Calculated properties

ZrHf2CN2 in P3m1, no. 156
functional: DFT (PBEsol)
near-Fermi-level density of states (DOS, window half-width ≈ 0.4 eV): 0.267 states/eV per atom

CdGeN2 in P3m1, no. 156
functional: DFT (PBE)
near-Fermi-level density of states (DOS, window half-width ≈ 0.4 eV): 0.117 states/eV per atom

Pd2NiPtGe4 in Pm, 2 + 2 superlattice
functional: DFT (PBEsol)
near-Fermi-level density of states (DOS, window half-width ≈ 0.4 eV): 0.285 states/eV per atom

PtPdSr in Imma, no. 74, 1:1 superlattice
functional: DFT (PBEsol)
near-Fermi-level density of states (DOS, window half-width ≈ 0.4 eV): 0.517 states/eV per atom

CrFeC2 in P-6m2
functional: r2SCAN meta-GGA
near-Fermi-level density of states (DOS, window half-width ≈ 0.4 eV): 0.467 states/eV per atom
electron spin polarization in an energy window around EF: -22.52 %
maximum spin magnetic moment on a single atom: 2.288 Bohr magnetons

Cd2MnNiO4 in P3m1, 1 + 1 superlattice
functional: optB88-vdW
remark: not the ground state
near-Fermi-level density of states (DOS, window half-width ≈ 0.4 eV): 0.412 states/eV per atom
electron spin polarization in an energy window around EF: -36.94 %
maximum spin magnetic moment on a single atom: 4.267 Bohr magnetons

InLi2As in P4/mmm, no. 123
functional: PBE+D3
near-Fermi-level density of states (DOS, window half-width ≈ 0.4 eV): 0.304 states/eV per atom

NiCoSi2Ge2 in P4/mmm, no. 123, 2:2 superlattice
functional: DFT (PBE)
near-Fermi-level density of states (DOS, window half-width ≈ 0.4 eV): 0.276 states/eV per atom

InCu2Sb in Pmn21, no. 31
functional: DFT (PBEsol)
near-Fermi-level density of states (DOS, window half-width ≈ 0.4 eV): 0.336 states/eV per atom

NbTaC2 in P-3m1, no. 164
functional: r2SCAN meta-GGA
near-Fermi-level density of states (DOS, window half-width ≈ 0.4 eV): 0.369 states/eV per atom

Ga2Ag2SeSTe2 in P3m1, no. 156, 1:1 superlattice
functional: DFT (PBEsol)
near-Fermi-level density of states (DOS, window half-width ≈ 0.4 eV): 0.369 states/eV per atom

Hg2NaSr in Fm-3m, no. 225
functional: DFT (PBE)
near-Fermi-level density of states (DOS, window half-width ≈ 0.4 eV): 0.751 states/eV per atom

Re6GaIr in P4/mmm, 1 + 1 superlattice
functional: r2SCAN meta-GGA
near-Fermi-level density of states (DOS, window half-width ≈ 0.4 eV): 0.919 states/eV per atom

L10 PdAg, 1:1 superlattice
functional: r2SCAN meta-GGA
near-Fermi-level density of states (DOS, window half-width ≈ 0.4 eV): 0.465 states/eV per atom
directionally averaged bare plasma frequency: 6.741 eV
in-plane Drude plasma frequency: 6.962 eV
c-axis Drude plasma frequency: 6.276 eV
product of resistivity and electron mean free path, averaged over directions: 9.904 10⁻¹⁶ Ω m²
ab-plane ρ × λ: 8.859 10⁻¹⁶ Ω m²

Pd2GeSi in Pmn21, no. 31
functional: DFT (PBE)
near-Fermi-level density of states (DOS, window half-width ≈ 0.4 eV): 0.299 states/eV per atom

Pt2GeSi in Pmn21
functional: DFT-LDA
near-Fermi-level density of states (DOS, window half-width ≈ 0.4 eV): 0.254 states/eV per atom

ReWNb in Cmmm, no. 65, 1:1 superlattice
functional: DFT-LDA
near-Fermi-level density of states (DOS, window half-width ≈ 0.4 eV): 0.580 states/eV per atom

Rh
functional: TPSS
near-Fermi-level density of states (DOS, window half-width ≈ 0.4 eV): 1.365 states/eV per atom
directionally averaged bare plasma frequency: 10.09 eV
product of resistivity and electron mean free path, averaged over directions: 3.234 10⁻¹⁶ Ω m²
measured: plasma energy = 4.16 eV (from infrared Drude fit, optical); Rh (Fm-3m): product of resistivity and mean free path = 4.5 10⁻¹⁶ Ω m² (film, by Fuchs' model, Fuchs-Sondheimer fit of resistivity against thickness)

Tl2AuAgO4 in P-6m2, no. 187
functional: r2SCAN meta-GGA
remark: doubtful
near-Fermi-level density of states (DOS, window half-width ≈ 0.4 eV): 0.132 states/eV per atom

NbZrTa2Si3Ge in Pm, no. 6, 1:1 superlattice
functional: DFT-LDA
near-Fermi-level density of states (DOS, window half-width ≈ 0.4 eV): 0.496 states/eV per atom

Zr3HfC2N2 in Pmm2, no. 25, 2:2 superlattice
functional: r2SCAN meta-GGA
near-Fermi-level density of states (DOS, window half-width ≈ 0.4 eV): 0.190 states/eV per atom

PtIr in R-3m, no. 166, 2:2 superlattice
functional: DFT (PBEsol)
near-Fermi-level density of states (DOS, window half-width ≈ 0.4 eV): 1.186 states/eV per atom
directionally averaged bare plasma frequency: 7.954 eV
in-plane Drude plasma frequency: 8.324 eV
c-axis Drude plasma frequency: 7.155 eV
product of resistivity and electron mean free path, averaged over directions: 4.510 10⁻¹⁶ Ω m²
ab-plane ρ × λ: 4.031 10⁻¹⁶ Ω m²

Nb2Ta2TiHfC6 in P3m1, no. 156, 2:2 superlattice
functional: DFT (PBE)
near-Fermi-level density of states (DOS, window half-width ≈ 0.4 eV): 0.298 states/eV per atom

PdPtTe2SeS in Pm, no. 6, 1:1 superlattice
functional: optB88-vdW
near-Fermi-level density of states (DOS, window half-width ≈ 0.4 eV): 0.360 states/eV per atom

Zn2Cu2YCeP4 in Pm, no. 6, 1:1 superlattice
functional: DFT-LDA
near-Fermi-level density of states (DOS, window half-width ≈ 0.4 eV): 0.570 states/eV per atom
electron spin polarization in an energy window around EF: 66.96 %
maximum spin magnetic moment on a single atom: 0.669 Bohr magnetons

Zr2TaTiSi4 in Pm, 2 + 2 superlattice
functional: vdW-DF-cx
near-Fermi-level density of states (DOS, window half-width ≈ 0.4 eV): 0.406 states/eV per atom

SnZrSe2S2 in Cmm2, no. 35, 4:4 superlattice
functional: DFT (PBE)
near-Fermi-level density of states (DOS, window half-width ≈ 0.4 eV): 0.199 states/eV per atom

AgPb in P4/mmm, 1 + 1 superlattice
functional: DFT (PBEsol)
near-Fermi-level density of states (DOS, window half-width ≈ 0.4 eV): 0.350 states/eV per atom
directionally averaged bare plasma frequency: 7.622 eV
in-plane Drude plasma frequency: 7.577 eV
c-axis Drude plasma frequency: 7.714 eV
product of resistivity and electron mean free path, averaged over directions: 10.86 10⁻¹⁶ Ω m²
ab-plane ρ × λ: 11.06 10⁻¹⁶ Ω m²

ZrHfN2 in C2/m, no. 12
functional: optB86b-vdW
near-Fermi-level density of states (DOS, window half-width ≈ 0.4 eV): 0.320 states/eV per atom

AlZnFe2Co4 in P4/mmm, 2 + 2 superlattice
functional: DFT (PBEsol)
near-Fermi-level density of states (DOS, window half-width ≈ 0.4 eV): 0.681 states/eV per atom
electron spin polarization in an energy window around EF: -23.30 %
maximum spin magnetic moment on a single atom: 2.699 Bohr magnetons

ZrHfS2TeSe in P3m1, no. 156, 2:2 superlattice
functional: r2SCAN meta-GGA
near-Fermi-level density of states (DOS, window half-width ≈ 0.4 eV): 0.144 states/eV per atom

GaInNAs in Pmm2, no. 25
functional: BLYP
near-Fermi-level density of states (DOS, window half-width ≈ 0.4 eV): 0.196 states/eV per atom